DFT results

Formula, Space group, lab value, Theory, V/N [A^3/atom]
cobalt, "Fm3̄m, cubic", volume = 11.13 Å³/atom (diffraction), EAM (force field), 11
3R-MoTe2, R3m, MoTe2 (P63/mmc): volume = 24.96 Å³/atom (diffraction), rev-vdW-DF2, 26
LaNbO4, I41/a, LaNbO4 (C2/c): volume = 13.95 Å³/atom (diffraction), MACE-MPA-0 (machine-learned potential), 15
NaLi₃InVO₆, "P1, triclinic", -, PET-OMAD-S+D3(BJ) (machine-learned potential), 12
t-zirconium dioxide, -, volume = 11.16 Å³/atom (diffraction), MACE-MPA-0 (machine-learned potential), 12
sodium chromium fluoride (NaCrF₄), "P2/m, monoclinic", NaCrF4 (P21/c): volume = 12.66 Å³/atom (diffraction), PBEsol, 13
Li₃NbTe₂S₂, "Cmm2, orthorhombic", -, TPSS, 33
molybdenum tungsten oxide (MoWO₅), "Pm, monoclinic", -, PBEsol, 13